compound  symmetry  case  method  remark  result  experiment
GaInTe₂  I222, orthorhombic  biaxially strained by +2% in the (010) plane, cell otherwise fixed  PBE  -  total energy per atom referenced to zero strain 3.684 meV per atom; average in-plane stress (σ_xx + σ_yy)/2 (tensile > 0) 0.961 GPa  -
LT-PtTiGe  -  biaxially strained by +1.6% in the (001) plane, cell otherwise fixed  GW (G₀W₀@PBEsol)  -  calculated energy gap 1.17 eV  -
TiHgK₂Te₄  I4̄2m, tetragonal  (001) plane strained biaxially by -3%  MACE-MPA-0+D3(BJ) (machine-learned potential)  -  total energy per atom referenced to zero strain 6.323 meV per atom; average in-plane stress (σ_xx + σ_yy)/2 (tensile > 0) -1.056 GPa  -
MoNb  Cmmm, orthorhombic  (100) plane strained biaxially by +1.5%  r2SCAN  -  lattice constant a 3.188 Å; unit-cell edge length b 4.664 Å; lattice parameter c 4.573 Å; ρ_calc 9.225 g/cm3; avg. NN distance r_NN 2.787 Å; minimum first-shell distance around Mo 2.787 Å  -
Al₂In₂N₃P  Pmm2, orthorhombic  uniaxial strain ε = +3% along [100]  LDA  -  V/N 14.7 Å3/atom  -
ScGaAl6N8  C2/m  +1.5% biaxial strain in the (100) plane  PET-OMat-S (machine-learned potential)  -  total energy per atom referenced to zero strain 4.823 meV per atom; average in-plane stress (σ_xx + σ_yy)/2 (tensile > 0) 5.438 GPa  -
GeSi2O6  C222  -  LDA  doubtful  m_h* (harmonic average over directions) 3.101 m_0  -
TiFeO4  C222  -0.75% uniaxial strain along [110]  PBEsol  -  longest Ti bond length in the first coordination shell 1.993 Å; mean ε_trans 0.320 %  -
Ti₂PbSrO₆  Pmm2, orthorhombic  under 12 GPa  PBE  -  calculated minimum vertical band gap 2.199 eV  -
titanium trisulfide  P2₁/m, monoclinic  (001) plane strained biaxially by +1.5%  PBE+D3(BJ)  -  V/N 18.2 Å3/atom  unstrained TiS3 (P21/m): volume = 18.12 Å³/atom (293 K, diffraction)
chalcopyrite ZnGeAs2  I-42d  +0.5% uniaxial strain along [001]  PBE  -  lattice constant a 5.747 Å; lattice parameter c 11.42 Å; ρ_calc 5.069 g/cm3; avg. NN distance r_NN 2.483 Å; minimum first-shell distance around As 2.483 Å; longest As bond length in the first coordination shell 2.483 Å  unstrained ZnGeAs2 (chalcopyrite, I-42d): a = 5.67 Å (X-ray diffraction), density = 5.32 g/cm³
SnSiSe₄  C2, monoclinic  -  SCAN  doubtful: it includes the strain energy of another functional's geometry  E_form -0.29 eV/atom  -
InSe  -  sheet, -2% biaxial strain in its plane  PBE  -  total energy per atom referenced to zero strain 6.023 meV per atom; mean in-plane stress (σ_xx + σ_yy)/2 (negative in compression) -1.371 N/m  -
PZT 50/50  Imm2, orthorhombic  applied [001]–[010] shear of +1.5%  PBEsol  -  m_h* (harmonic average over directions) 0.540 m_0; total energy per atom referenced to zero strain -0.084 meV per atom; stress in shear 0.416 GPa  -
Mg5Cd3S8  P222  +0.5% uniaxial strain along [100]  PBEsol  -  V/N 23.3 Å3/atom  -
PtGe₃Se₃Te  P4/mmm, tetragonal  -  PBE  doubtful: it includes the strain energy of another functional's geometry  E_form -0.10 eV/atom  -